Simulation summary

According to r2SCAN+U, Cs2Mn3F12 (cesium manganese fluoride) in Cm, #8 (remark: the magnetic order is undecided) has a magnetic moment of 0.65 Bohr magnetons per atom.
According to DFT-r2SCAN, Na3NiO3 (sodium nickel oxide) in C2/m, #12 has a largest site-resolved magnetic moment of 1.71 Bohr magnetons, a saturation magnetisation μ_0M_s of 0.00 T and a FM stabilisation energy against the most favourable competing order of -200 meV per magnetic atom.
At the DFT-HSE06 level, double perovskite barium yttrium tantalate in Fm-3m, #225 shows a calculated minimum vertical gap between the valence and conduction bands of 5.00 eV, a ρ_calc of 7.07 g/cm³ and a decomposition energy ΔEd (compound minus competing phases) of -63 meV atom⁻¹. When it is measured, the band gap is 4.6 eV (powder, diffuse reflectance).
At the DFT-r2SCAN level, W7Al2 intermetallic in I4/mmm, #139 (no spin) shows a calculated bandgap of 0.00 eV.